Computed values

compound & space group & system & expt. & functional & remark & result \\
\hline
La4SnSe3 & I4/mmm & - & - & r2SCAN meta-GGA & - & a 6.246 Å; c lattice constant 12.49 Å; crystallographic density D$_x$ 6.209 g cm⁻³; nearest-neighbor distance averaged over all atoms 3.106 Å; smallest interatomic separation 3.078 Å \\
rhombohedral Al$_7$P$_2$AsSb$_4$ & #160 & Ga$_\text{Al}$ center (site 3 of 7), 1 in 28 & - & r2SCAN meta-GGA & - & a 4.175 Å; c lattice constant 71.75 Å; mean distance between the dopant and its 4 nearest neighbours 2.610 Å; relative change in volume per atom -0.083 % \\
cubic perovskite Rh$_3$ScB & - & - & a = 4.08 Å (powder) & r2SCAN meta-GGA & - & a 4.092 Å \\
Sc3TaCo4 & P4/mmm & - & - & DFT (PBEsol) & - & a 3.066 Å; c lattice constant 12.38 Å \\
orthorhombic Ga$_3$CuBa$_2$Ge$_4$ & #21 & Zn$_\text{Ga}$ center (4-fold site), 1 in 9 & - & r2SCAN meta-GGA & doubtful: the k-mesh, or the interpolation on it, may be too coarse & a 6.525 Å; cell parameter along the b axis 6.551 Å \\
Ga5Al3P8 & Pm & - & - & r2SCAN meta-GGA & - & a 6.692 Å; cell parameter along the b axis 3.864 Å; c lattice constant 12.80 Å \\
rock-salt barium oxide & #225 & Rb$_\text{Ba}$ center, 1 in 27 & - & r2SCAN meta-GGA & - & a 5.541 Å; mean distance between the dopant and its 6 nearest neighbours 2.945 Å; relative change in volume per atom -0.151 % \\
cubic AlPd$_4$ & #198 & Ni$_\text{Pd}$ center (site 1 of 2), 6.25% Ni & - & r2SCAN meta-GGA & - & a 6.612 Å; mean distance between the dopant and its 12 nearest neighbours 2.626 Å; relative change in volume per atom -1.689 % \\
diamond-cubic germanium & - & Zn$_\text{Ge}$ center, 1 in 54 & - & DFT (PBEsol) & - & a 5.682 Å; mean distance between the dopant and its 4 nearest neighbours 2.388 Å; relative change in volume per atom -0.263 % \\
CaMg6Cu6 & C2/m & Zn substituting for Cu (site 2 of 2), 1 in 12 & - & r2SCAN meta-GGA & - & a 10.59 Å; cell parameter along the b axis 9.175 Å; c lattice constant 5.185 Å; mean distance between the dopant and its 10 nearest neighbours 2.725 Å; relative change in volume per atom 0.840 % \\
SiSn & Pnnm & - & - & HSE06 hybrid DFT & - & a 6.006 Å; cell parameter along the b axis 8.450 Å; c lattice constant 4.250 Å; crystallographic density D$_x$ 4.521 g cm⁻³; nearest-neighbor distance averaged over all atoms 2.474 Å; shortest distance between non-H atoms 2.345 Å \\
Rb3IrO4 & I4/mmm & - & - & r2SCAN meta-GGA & - & a 6.542 Å; c lattice constant 7.412 Å \\